Computed values

rhombohedral LiAlWSiN$_4$ (R3m); DFT-r2SCAN; net magnetic moment μ 0.00 μ_B/atom
hexagonal La$_2$Si$_3$O$_9$ (P6$_3$/m); r2SCAN0; heat of formation -3.43 eV per atom
hexagonal W$_{15}$Te$_6$Se$_{14}$S$_{10}$ (P$\bar{6}$); an independent-particle absorption spectrum (r2SCAN, shifted to HSE06's gap); computed optical absorption edge minus bandgap 0.27 eV; optical anisotropy Δn (589 nm) 0.874; index of refraction n for 589 nm light 4.16
monoclinic ScAl$_3$O$_6$(100) (Cm); DFT-r2SCAN; surface energy σ 0.73 J/m^2
monoclinic BaSrPH (P2$_1$/c); DFT-r2SCAN; electronic dielectric permittivity ε$_{el}$ (r2SCAN meta-GGA) 6.55
Cu2CdSiTe4 (I-4), temperature: 600, bands: hse06, carriers: electrons, doping: 19; phonons at Γ and the response to a field (r2SCAN); static permittivity entered in the AMSET transport calculation 13.0; effective polar optical phonon energy 20 meV
alpha-LiAlO2 (R-3m); r2SCAN+rVV10; heat of formation -3.01 eV per atom; vs lab value: LiAlO2 (P41212): formation enthalpy = -1190 kJ/mol (298 K, Kubaschewski's thermochemical tables)
cubic Tl$_2$Ni$_2$O$_7$(100) (Fd$\bar{3}$m), spin-restricted; r2SCAN+U (remark: may be polar); surface energy σ 1.56 J/m^2
hexagonal GaAl$_{11}$O$_{17}$(0001) (P6$_3$/mmc), different surface termination; DFT-r2SCAN (remark: may be polar); surface energy σ 1.14 J/m^2
cubic Cs$_4$Pb$_3$Sn (P$\bar{4}$3n); r2SCANh; volume per atom 50.7 Å³ per atom
GeSe2 (I-42d); G₀W₀@r2SCAN, before the exciton; computed fundamental gap from G0W0 without electron–hole interaction 3.07 eV
orthorhombic Ag$_2$ZnGa (Pmm2); r2SCAN+rVV10; modulus of elasticity in shear 29 GPa; tensile modulus 80 GPa